DFT results

| Formula | Space group | Case | Method | Remark | Highest zone-center phonon frequency [cm⁻¹] | lab value |
|---|---|---|---|---|---|---|
| ZrGeO₄ | No. 141 | - | MACE-MPA-0 (machine-learned potential) | without LO-TO splitting | 836 | ZrGeO4 (I41/a): highest zone-centre phonon 802 cm⁻¹ (powder, Raman spectroscopy) |
| CuAuNiSn2 | P3m1 | - | DFT (LDA) | without LO-TO splitting | 222 | - |
| C3H9ISn | P21/m | at 3 GPa | PET-OMAD-S+D3(BJ) (machine-learned potential) | without LO-TO splitting | 3115 | - |
| MoMnFeGa intermetallic | No. 215 | - | MACE-MPA-0 (machine-learned potential) | without LO-TO splitting | 276 | - |
| Zr₂Cr₂AlC₃ (zirconium chromium aluminum carbide) | No. 194 | - | MACE-MPA-0 (machine-learned potential) | without LO-TO splitting | 549 | - |
| tetragonal CHN | - | - | PET-OMAD-S+D3(BJ) (machine-learned potential) | without LO-TO splitting | 3015 | - |
| Cr₆O (chromium oxide) | No. 162 | - | DFT-PBEsol | without LO-TO splitting | 585 | - |
| C10H8Br2F2N2Pd | P-1 | - | rVV10 | without LO-TO splitting | 3136 | - |
| ordered Cd₀.₅Hg₀.₅SnSe₂ | No. 10 | - | PET-OMat-S (machine-learned potential) | without LO-TO splitting | 134 | - |
| FePd₆Au intermetallic | No. 123 | - | MACE-MPA-0 (machine-learned potential) | without LO-TO splitting | 204 | - |
| In₂Hf₃N₄ (indium hafnium nitride) | No. 164 | - | PET-OMat-S (machine-learned potential) | without LO-TO splitting | 401 | - |
| RbHgNO₃Cl₂ | No. 194 | - | SevenNet-l3i5 (machine-learned potential) | without LO-TO splitting | 1288 | - |
| Ba2PtHgN | P4/mmm | - | DFT (LDA) | without LO-TO splitting | 823 | - |
| Mn₂Fe₂Ni₃ intermetallic | No. 44 | - | MEAM (force field) | without LO-TO splitting | 291 | - |
| Pt₂PdFe₉ intermetallic | No. 123 | - | EAM (force field) | without LO-TO splitting | 262 | - |
| Na₃AlF₆ (sodium aluminum fluoride) | No. 139 | - | PET-MAD-S 1.6 (machine-learned potential) | without LO-TO splitting | 619 | Na3AlF6 (P21/c): highest zone-centre phonon 608 cm⁻¹ (powder, 295 K, ATR infrared) |